Simulation summary

| Compound | Space group | Case | Functional | Remark | Result | measured |
|---|---|---|---|---|---|---|
| O3-NaRhO2 | R-3m | - | PW91 | - | calculated band gap 1.30 eV | band gap = 1.8 eV (298 K, UV-vis diffuse reflectance) |
| A15 V3Ge | Pm-3n | - | DFT (PBEsol) | - | density of states within about 0.2 eV of the Fermi level 1.464 states/eV per atom | - |
| α-B₆O | - | biaxially strained by -2% in the (0001) plane | DFT (PBEsol) | - | volume 7.0 Å³/atom | unstrained B6O (R-3m): volume = 7.37 Å³/atom (diffraction) |
| B2 AlCo | Pm3̄m, No. 221 | - | SevenNet-l3i5 (machine-learned potential) | without LO-TO splitting | highest zone-center phonon frequency 299 cm-1 | - |